First-principles data

1. LiScC [P4/nmm, #129]: r2SCAN meta-GGA ρ 3.10 g/cc, formation energy ΔE_cp relative to the most competing phases 166 meV per atom, cohesive energy per atom 4.64 eV per atom, density of states at the Fermi level 0.09 per eV per atom
2. sodium hexafluorozirconate [C2/c, #15]: r2SCAN meta-GGA E_f -3.64 eV per atom
3. PrNiSi [I41md]: r2SCAN meta-GGA (remark: 4f moments left out) magnetic moment 0.00 μB per atom
4. Pb2CdO2I2 [C2/m], (001) surface: r2SCAN+rVV10 surface energy 0.18 J m⁻²
5. LuPaO4 [P4/mmm], ion: Cu, by: interstitial: the learned potential PET-MAD (on structures that it relaxed and DFT didn't) Cu interstitial migration energy E_m (machine learning interatomic potential) 2.14 eV, MLIP copper interstitial migration energy for three-dimensional diffusion 2.14 eV
6. SrCaSiSe2S2 [Pnma]: r2SCAN meta-GGA volume 28.4 Å^3/atom
7. SnS doped to 10^18.8 cm⁻³ with sodium and grown at 300 °C with the anion chemical potential a fraction 0.7 of the way from the anion-poor to the anion-rich limit: VASP (PBEsol with hybrid band edges) (remark: an upper limit) compensating charge density (log10 of the value in cm⁻³) 12
8. SrSn2Br6 [C2/m, #12]: rev-vdW-DF2 magnetic moment 0.00 μB per atom
9. aluminum-doped 4H-SiC with a doping concentration of 10^19.95 cm⁻³, grown at 2100 °C and anion share 1: our DFT code (r2SCAN) log10 of the hole concentration in cm⁻³ 19.32, acceptor level measured from the valence-band edge 0.160 eV, log10 of the solid solubility limit in atoms/cm³ 20.57, dopant supersaturation -0.628 eV
10. CaPd3 [P6_3/mmc, #194]: r2SCAN meta-GGA magnetic moment 0.00 μB per atom
11. strontium peroxide [I4/mmm, #139], compare: structure: RPBE RPBE equilibrium volume 15.37 Å^3/atom, RPBE formation energy -1.701 eV per atom [measured: volume 13.76 Å³/atom (diffraction), formation enthalpy -633.4 kJ/mol (298 K)]
12. Pd/Pd(100) at 400 K and 0.02 ML/s: VASP (PBE) activation energy for terrace diffusion 0.737 eV, log10 island density (cm^-2) 12.49, uncovered seed fraction at 1 ML 31.3 %, fraction of atoms exchanged into the seed layer 0.0 %
13. SrLaSb [I4/mmm, #139]: r2SCAN meta-GGA (remark: the magnetic order is undecided) maximum magnetic moment on an individual atom 0.30 μB, μ_0M 0.06 T, spin polarization ratio at the Fermi energy (absolute value) 20 %, energy change from FM to the most stable non-FM ordering 0.0 meV per magnetic atom
14. Th3RuSb3 [I-4m2, #119]: DFT-LDA E_f -0.76 eV per atom
15. Si: the Si(001) surface with 1 Cl, 2 F and 1 H added, structure 50e5e0: r2SCAN meta-GGA energy difference ΔE with respect to the starting configuration -1.87 eV
16. La2NCl3 [Ibam]: r2SCAN meta-GGA computed VBM–CBM gap 3.77 eV
17. CuThNSe [R-3m, #166]: r2SCAN+rVV10 ρ 8.82 g/cc, formation energy ΔE_cp relative to the most competing phases 39 meV per atom, cohesive energy per atom 5.93 eV per atom
18. Li2Ca3S4 [R-3m]: r2SCAN meta-GGA E_f -2.14 eV per atom
19. zinc indium sulfide [I-4, #82]: r2SCAN+rVV10 volume 23.6 Å^3/atom [measured: ZnIn2S4 (R3m): volume 22.65 Å³/atom (diffraction)]
20. lutetium oxychloride [P4/nmm, #129]: r2SCAN+rVV10 ρ 7.93 g/cc, formation energy ΔE_cp relative to the most competing phases 49 meV per atom, cohesive energy per atom 6.32 eV per atom
21. MgAuGa (11-21) surface [P-62m, #189]: r2SCAN meta-GGA surface energy 0.85 J m⁻²
22. Bi2Hg5Si4F36 [P-3m1, #164]: HSE06+D3 computed min. direct gap 3.73 eV, ρ 5.57 g/cc, formation energy ΔE_cp relative to the most competing phases 87 meV per atom
23. Cs3BN2 (213) surface [I4/mmm, #139]: r2SCAN+rVV10 (remark: may be polar) surface energy 0.26 J m⁻²
24. RbBa2TaO5 [I4/mcm, #140]: r2SCAN meta-GGA magnetic moment 0.00 μB per atom